WC+SOC gives cadmium incorporated on the gallium sublattice (site 2 of 4) in Ga4In4N7As (Pm, monoclinic) (25% Cd) an electronic density of states near the Fermi level (within about 0.4 eV) of 0.108 states/eV per atom.
DFT-HSE06 gives CoNi5 (P4/mmm) (remark: doubtful: the run may have ended in a false, metastable or unconverged electronic or spin state) an electronic density of states near the Fermi level (within about 0.2 eV) of 0.447 states/eV per atom, a near-EF spin polarization of -55.31 % and a maximum local spin moment of 2.150 Bohr magnetons.
DFT-HSE06 predicts that the (001) surface plane of CuZr4Se4S4 (F-43m, cubic) (10.4 Å film) has a work function Φ of 4.6 eV.
DFT-PBEsol gives Ni2MnSc3 (P4/mmm, tetragonal) a polycrystalline transverse sound velocity of 2.986 km s⁻¹ and an elastic-constant Debye temperature TD of 399.1 K.
PET-OMat-S (machine-learned potential) predicts that a neutral titanium antisite on the niobium site in Ru6Nb2TaTi3 (P-3m1, trigonal) (36-atom cell, from the pure elements) has a defect formation energy of -1.2 eV.
DFT-r2SCAN predicts that a neutral titanium monovacancy (site 2 of 2) in Ti3Zr4N7 (P-1, triclinic) (28-atom cell) has an average displacement of first-nearest-neighbor atoms away from the defect site of 0.121 angstrom and a displacement d_max of the most displaced host atom of 0.158 angstrom.
rMS-RPBEl gives HgSb2 (I41/amd, tetragonal) a calculated band-gap energy of 0.0 eV.
DFT-r2SCAN predicts that Ba4Cu3O6Se (Im-3m) has an electronic density of states near the Fermi level (within about 0.4 eV) of 0.157 states/eV per atom.
DFT-r2SCAN gives the (110) surface plane of SnCuPdSc (F-43m, cubic) (9.1 Å film) a surface energy γ of 1.2 J/m2.
DFT-r2SCAN predicts that the (100) surface plane of Zn3SSe2 (I-4m2, tetragonal) (7.8 Å film) has an electron affinity χ of 3.5 eV.
RS-DDH predicts that S substituting for O (next to 4 V) in V2Si2O7 (Fd-3m) (1 in 28) has a calculated largest Eg near the Fermi energy of 2.474 eV, a calculated ε(lowest unoccupied) − ε(highest occupied) of 2.474 eV, a total spin magnetic moment of the cell of 16 Bohr magnetons and a maximum local spin moment of 1.692 Bohr magnetons.
DFT-r2SCAN gives a (10-10)-oriented film of CaSr4Ba7 (about 12 Å thick (on the ordered crystal's own axes), with K for the outermost Ba) a calculated band-gap energy of 0.0 eV.
PET-OMat-S (machine-learned potential) predicts that sulfur incorporated on the bromine sublattice in Sr3AsClBr2 (P4/mmm, tetragonal) (1 in 8) has a substitutional energy of 0.9 eV.
DFT-r2SCAN predicts that the (11-20) surface plane of HfCaN2 (R-3m, rhombohedral) (11.4 Å film) has an ionization energy of 3.2 eV.
SOGGA11 predicts that Al substituting for Ge in Ta2Ge (Pnma) (1 in 8) (remark: doubtful: it includes the strain energy of another functional's geometry) has a substitutional energy of 0.5 eV.
DFT-r2SCAN predicts that Ni2CoRu3WTi (P-4m2, tetragonal) has an electronic density of states near the Fermi level (within about 0.4 eV) of 0.865 states/eV per atom and a TiWRu3Co3–TiWRu3Ni3 mixing energy (P-4m2 endmembers as reference) of -1.354 meV/atom.
DFT-HSE06 gives the (010) surface plane of MoW2Nb2Ta (Amm2, orthorhombic) (6.8 Å film) (remark: doubtful: it includes the strain energy of another functional's geometry) a surface energy γ of 3.1 J/m2.
DFT-r2SCAN gives a neutral Rh interstitial in La2RhGe (Amm2) (24-atom cell) a displacement d_max of the most displaced host atom of 0.394 angstrom.
HISS predicts that a (110) film of Co2AlSi (about 8 Å thick (on the ordered crystal's own axes), with Zn for the outermost Al) (remark: doubtful) has a work function Φ of 4.8 eV.
DFT-r2SCAN gives copper incorporated on the zinc sublattice (site 2 of 3) in SnIn3Zn4Ba2 (C222, orthorhombic) (1 in 12) an electronic density of states near the Fermi level (within about 0.4 eV) of 0.418 states/eV per atom.
vdW-DF-cx gives the (100) surface plane of CuNb2 (P4/nmm, tetragonal) (8.1 Å film) an electronic density of states near the Fermi level (within about 0.2 eV) of 0.841 states/eV per atom.
DFT-HSE06 predicts that La4N2O3 (C2/m, monoclinic) has a cell volume per atom of 19 A^3/atom.
DFT-HSE06 predicts that BeAg2SnS4 (I-4) has a calculated band-gap energy of 2.1 eV.
DFT-HSE06 predicts that yttrium incorporated on the silver sublattice in delafossite AlAgO2 (R-3m, rhombohedral) (25% Y) has a calculated largest Eg near the Fermi energy of 2.135 eV and a calculated ε(lowest unoccupied) − ε(highest occupied) of 0.000 eV. Measurements on undoped AlAgO2 (3-layer polytype, R-3m) find a band gap of 3.2 eV (powder, diffuse reflectance).
DFT-r2SCAN gives the (101) surface plane of ZnCu2Br4 (I-42m, tetragonal) (5.0 Å film) a calculated band-gap energy of 2.5 eV.
DFT-PBEsol gives PdBaP (P213, cubic) an electronic density of states near the Fermi level (within about 0.4 eV) of 0.420 states/eV per atom.
rVV10 predicts that WNbS3Te (Pmm2, orthorhombic) has a B0 of 47 GPa.
DFT-r2SCAN predicts that the (110) surface plane of Zr3HfCN3 (P4mm, tetragonal) (4.6 Å film) has an electronic density of states near the Fermi level (within about 0.2 eV) of 0.414 states/eV per atom.
DFT-PBEsol predicts that a neutral Hf vacancy in HfRh2Ga (I4/mmm) (32-atom cell) has an electronic density of states near the Fermi level (within about 0.4 eV) of 0.361 states/eV per atom.
r2SCAN+SOC predicts that the (101) surface plane of Cu5HfSc4 (P4/mmm, tetragonal) (9.4 Å film) (remark: doubtful: it includes the strain energy of another functional's geometry) has a surface energy γ of 1.9 J/m2.
optPBE-vdW gives a neutral copper monovacancy (site 3 of 3) in Cu5Rh3 (R-3m, rhombohedral) (32-atom cell) an electronic density of states near the Fermi level (within about 0.4 eV) of 0.950 states/eV per atom.
r2SCAN+rVV10 gives ordered CrGaSe1.5S1.5 (Cm, monoclinic) a directionally averaged hole effective mass (harmonic mean) of 0.632 m_0, a maximum local spin moment of 3.095 Bohr magnetons and a CrGaSe3–CrGaS3 mixing energy (Cmc21 endmembers as reference) of 10.65 meV/atom.